{"formula": "tetragonal LiMnAs", "sg": "No. 129", "xc": "DFT-PBE", "net magnetic moment [μB/atom]": 0.5}
{"formula": "rhombohedral FeCo₆", "sg": "No. 166", "case": "+1.5% equibiaxial strain in (0001), other strain components zero", "xc": "DFT-PBEsol", "net magnetic moment [μB/atom]": 1.8}
{"formula": "rhombohedral Fe₃TeO₆", "sg": "No. 146", "xc": "DFT-r2SCAN", "net magnetic moment [μB/atom]": 0.4}
{"formula": "trigonal Ge₂VSbTe₅", "sg": "No. 156", "case": "(0001) biaxial strain, ε = -1.5%", "xc": "DFT (LDA)", "net magnetic moment [μB/atom]": 0.2}
{"formula": "CrGeSeTe", "sg": "R3m", "xc": "DFT-PBEsol", "net magnetic moment [μB/atom]": 1.0}
{"formula": "rhombohedral Fe₄CoMn₂Ni", "sg": "No. 160", "case": "keeping the Fe₄CoPt₂Ni lattice", "xc": "DFT (LDA)", "net magnetic moment [μB/atom]": 1.8}
{"formula": "monoclinic Na₄FeO₃", "sg": "No. 9", "case": "+2% strain along [001], no Poisson relaxation", "xc": "revTPSS", "net magnetic moment [μB/atom]": 0.5}
{"formula": "cubic manganese aluminum", "sg": "No. 221", "xc": "DFT-PBE", "net magnetic moment [μB/atom]": 0.9}
{"formula": "VSnS4", "case": "sheet", "xc": "DFT (LDA)", "net magnetic moment [μB/atom]": 0.0}
{"formula": "cubic NbCo₃", "sg": "No. 221", "case": "keeping the NbRu₃ lattice", "xc": "LDA (VWN)", "net magnetic moment [μB/atom]": 0.4, "measured": "unstrained NbCo3 (C15, Fd-3m): saturation moment per atom = 0.128 μB"}
{"formula": "tetragonal Sr₂MnO₃Cl", "sg": "No. 129", "case": "ferromagnetic (100) planes stacked antiferromagnetically", "xc": "DFT-PBEsol", "net magnetic moment [μB/atom]": 0.0}
{"formula": "triclinic copper(II) metavanadate", "sg": "No. 2", "xc": "DFT-PBEsol", "net magnetic moment [μB/atom]": 0.1}
{"formula": "orthorhombic VNbSe₄", "sg": "No. 65", "xc": "DFT-PBE", "net magnetic moment [μB/atom]": 0.1}
{"formula": "rhombohedral WNb₂Mo₃Co₇", "sg": "No. 160", "xc": "DFT-PBEsol", "net magnetic moment [μB/atom]": 0.1}
{"formula": "La2MnFeO6", "sg": "P4/mmm", "case": "at 5 GPa", "xc": "DFT-r2SCAN", "remark": "doubtful", "net magnetic moment [μB/atom]": 0.7}
{"formula": "Mn2SiO4", "sg": "I-42m", "xc": "DFT-PBE", "remark": "not the ground state", "net magnetic moment [μB/atom]": 1.4}
{"formula": "CrMnP2S6", "sg": "C2", "case": "+0.5% biaxial strain in the (001) plane", "xc": "rev-vdW-DF2", "net magnetic moment [μB/atom]": 0.7}
{"formula": "hexagonal diiron silicide", "sg": "No. 194", "case": "at a pressure of 1.5 GPa", "xc": "DFT-PBEsol", "net magnetic moment [μB/atom]": 1.0}
{"formula": "B20-type manganese monogermanide", "xc": "DFT-PBE", "net magnetic moment [μB/atom]": 1.0, "measured": "saturation moment per atom = 1 μB (cubic B20 (FeSi type), ceramic, high-field magnetisation)"}
{"formula": "cubic iron monosilicide", "sg": "No. 216", "xc": "DFT (LDA)", "net magnetic moment [μB/atom]": 0.0, "measured": "FeSi (phase not stated): saturation moment per atom = 0.1 μB (5 K, disordered alloy, per Fe atom, magnetisation measurements)"}
{"formula": "hexagonal Co₃Si", "sg": "No. 194", "case": "ferromagnetic (0001) planes stacked antiferromagnetically", "xc": "DFT-PBEsol", "net magnetic moment [μB/atom]": 0.0}
{"formula": "CoSnO3", "sg": "R-3", "xc": "DFT-r2SCAN", "net magnetic moment [μB/atom]": 0.0}
{"formula": "SrCoAsO5", "sg": "C2", "xc": "PBE+U", "net magnetic moment [μB/atom]": 0.2}
{"formula": "FeSb3", "sg": "Im-3", "case": "-2.4% uniaxial strain along [111]", "xc": "DFT-PBE", "net magnetic moment [μB/atom]": 0.2}
{"formula": "NaFeAs3O9", "sg": "P-6c2", "xc": "DFT-r2SCAN", "net magnetic moment [μB/atom]": 0.0}
{"formula": "monoclinic ordered Mg₀.₅Cd₀.₅Cu₂O₃", "sg": "No. 8", "xc": "DFT-PBEsol", "net magnetic moment [μB/atom]": 0.0}
{"formula": "ZrV", "sg": "Cmmm", "xc": "DFT-r2SCAN", "remark": "doubtful", "net magnetic moment [μB/atom]": 1.0}
{"formula": "Na2CoGeO4", "sg": "Pmn21", "case": "+1% biaxial strain in the (100) plane", "xc": "DFT-PBEsol", "net magnetic moment [μB/atom]": 0.4}
{"formula": "orthorhombic Fe₂Al₅Si₅", "sg": "No. 63", "xc": "DFT-PBE", "net magnetic moment [μB/atom]": 0.0}
{"formula": "tetragonal ordered FeGa₀.₅Al₀.₅", "sg": "No. 123", "xc": "DFT-PBEsol", "net magnetic moment [μB/atom]": 0.4}
{"formula": "tetragonal NdLiOS", "sg": "No. 129", "xc": "DFT-PBEsol", "net magnetic moment [μB/atom]": 0.8}
{"formula": "Fe₂SbCl", "case": "2D sheet", "xc": "DFT-PBEsol", "net magnetic moment [μB/atom]": 1.2}